Computed values

formula	space group	measured	functional	calculated energy band gap [eV]
AgScSe₄U	Imma	-	hybrid DFT (HSE06)	1.75
C14H12O5S	P-1	-	hybrid DFT (HSE06)	4.01
ordered PbI₀.₇₅Br₁.₂₅	P3m1	-	hybrid DFT (HSE06)	3.01
Sr₂CuO₃ (distrontium copper trioxide)	Immm	optical gap = 1.5 eV (roughly, the absorption edge, at an unstated temperature)	hybrid DFT (HSE06)	3.13
AgK₃Pu₂S₆	C2/m	-	hybrid DFT (HSE06)	1.28
PS₂Sc₃	Immm	-	hybrid DFT (HSE06)	0.00
AgAsO₆Sb	C2/c	-	hybrid DFT (HSE06)	1.94
FeS₆Ta₂	Cm	-	hybrid DFT (HSE06)	1.88